Task: estimate the GGA-PBEsol result for SmMn2Si2 in I4/mmm, #139 (-3% biaxial strain in the (001) plane, other dimensions held) (remark: without LO-TO splitting).
Answer: highest phonon wavenumber at q = 0 (without LO–TO splitting) 416 cm-1

Q: What does PBE+D3(BJ) give for BaCl2 in P-3m1, #164?
A: The average volume per atom is 34.9 Å^3/atom.
In the lab, BaCl2 (Fm-3m) shows a volume of 32.95 Å³/atom (diffraction).

Q: What does GGA-PBE give for YAl3O6 in C2/m (-1.2% biaxial strain in the (001) plane)?
A: The E_strain is 3.707 meV per atom and the average in-plane stress (tensile positive) is -4.043 GPa.

Task: estimate the MACE-MPA-0 (machine-learned potential) result for Pb5C4Ge in R3m, #160 (at 3 GPa).
Answer: average volume per atom 20.2 Å^3/atom

Task: estimate the rev-vdW-DF2 result for TiPtS4 in P2/m, #10.
Answer: average volume per atom 18.9 Å^3/atom

Q: What does HSE06@PBE give for Li2TaNbO6 in R-3, #148 (+2.4% biaxial strain in the (0001) plane)?
A: The calculated band gap is 4.73 eV.

Task: estimate the GGA-PBEsol result for InAlPAs in R3m, #160 (-1% biaxial strain in the (0001) plane).
Answer: ε⊥ (normal to the (0001) plane) 0.587 %

Task: estimate the DFT-LDA result for Cs2NaLaCl6 in P4/mmm (remark: doubtful: it includes the strain energy of another functional's geometry).
Answer: E_form -2.26 eV/atom
In experiments on Cs2NaLaCl6 (ideal cryolite (elpasolite), cubic, Fm-3m), the formation enthalpy is -2391 kJ/mol (single crystal, 298 K, solution calorimetry with thermochemical cycle).

Task: estimate the PBE+D3(BJ) result for Al2NP in P3m1.
Answer: E_form -0.68 eV/atom

Q: What does PET-OMAD-S+D3(BJ) (machine-learned potential) give for Al4Te2SeS in P3m1, #156 (remark: without LO-TO splitting)?
A: The highest phonon wavenumber at q = 0 (without LO–TO splitting) is 453 cm-1.

Task: estimate the GGA-PBE result for MgGeO3 in I4/mcm (at 2.5 GPa).
Answer: relative change in volume ΔV/V0 -1.339 %

Task: estimate the r²SCAN result for Ni3TeO6 in R3 (no spin).
Answer: average volume per atom 10.2 Å^3/atom
As measured, Ni3TeO6 (R3) has a volume of 10.37 Å³/atom (292 K, diffraction).